According to rev-vdW-DF2, PdLaTe in P$\bar{6}$m2, hexagonal (remark: without LO-TO splitting) has a highest phonon wavenumber at q = 0 (without LO–TO splitting) of 186 cm⁻¹.
At the SevenNet-l3i5+D3(BJ) (machine-learned potential) level, CaBa$_2$B$_2$Se$_6$ in C2/m, monoclinic shows a shear modulus (VRH average) of 12.47 GPa, a VRH Young's modulus of 33.11 GPa, a maximum phonon frequency at Γ (simulation cell) of 727.4 cm⁻¹, a Poisson's ratio (Hill) of 0.328, a longitudinal wave velocity of the polycrystalline aggregate of 3.284 km/s and an aggregate shear-wave velocity V$_S$ of 1.661 km/s.
According to PET-OMat-S+D3(BJ) (machine-learned potential), La$_2$SH$_4$ in R$\bar{3}$m, rhombohedral has an elastic modulus C$_{44}$ of 31.91 GPa, a Poisson's ratio (Hill) of 0.252, a longitudinal wave velocity of the polycrystalline aggregate of 5.053 km/s, an aggregate shear-wave velocity V$_S$ of 2.909 km/s and a θ$_D$^el of 397.6 K.
At the HSE12s level, MgPtPd2 in P4/mmm shows a theoretical E$_g$ of 0.00 eV.
At the DFT (r2SCAN) level, TiWVC3 in P3m1 (-0.5% biaxial strain in the (10-10) plane) (remark: without LO-TO splitting) shows a highest phonon wavenumber at q = 0 (without LO–TO splitting) of 690 cm⁻¹.
At the DFT (PBEsol) level, NiCu3In2 in P-3m1 (+1.2% biaxial strain in the (10-10) plane) shows a lowest zone-centre optic mode frequency (negative when imaginary) of 76.21 cm⁻¹.
According to SCAN+rVV10, Rb2AsBr5 in I4mm has a hole effective mass (harmonic mean over directions) of 1.806 m_e.
According to AM05, AgZn2 in P-3m1 has a theoretical E$_g$ of 0.00 eV.
At the r2SCAN+D3(BJ)-ATM level, Ba$_4$N$_2$HCl in R$\bar{3}$m, rhombohedral (fixed Sr$_4$N$_2$HCl cell) (remark: doubtful) shows a mean high-frequency relative permittivity of 6.094 and a n$_∞$ (orientational average) of 2.469.
At the vdW-DF3-opt1 level, Sn$_3$Ge$_4$C in P3m1, trigonal (uniaxially strained by +2% along [0001]) (remark: doubtful) shows a density of electronic states g(E) within roughly 0.2 eV on either side of the Fermi level of 0.153 states/eV per atom.
According to LAK, alpha-Sn in Fd$\bar{3}$m, cubic (-0.5% (110) biaxial strain) has an average volume per atom of 37.8 Å3/atom. When unstrained Sn (Fd-3m) is measured, the volume is 34.19 Å³/atom (diffraction).
According to DFT (r2SCAN), B$_2$Al$_4$Sb$_5$As in P3m1, trigonal (remark: without LO-TO splitting) has a highest phonon wavenumber at q = 0 (without LO–TO splitting) of 576 cm⁻¹.
According to SevenNet-0 (machine-learned potential), Cu$_2$Ge$_4$Sb$_5$As in Cm, monoclinic has an E$_{form}$ of 0.08 eV per atom.
According to DFT (r2SCAN), Zn7S2Se3Te2 in R3m has an average volume per atom of 23.4 Å3/atom.
According to PET-OMat-S (machine-learned potential), Mg$_7$CdS$_5$Se$_3$ in P3m1, trigonal (remark: without LO-TO splitting) has a highest phonon wavenumber at q = 0 (without LO–TO splitting) of 380 cm⁻¹.
At the hybrid DFT (HSE06) level, SnPb in R$\bar{3}$m, rhombohedral (uniaxially strained by -1% along [1$\bar{1}$00]) shows a theoretical E$_g$ of 0.00 eV.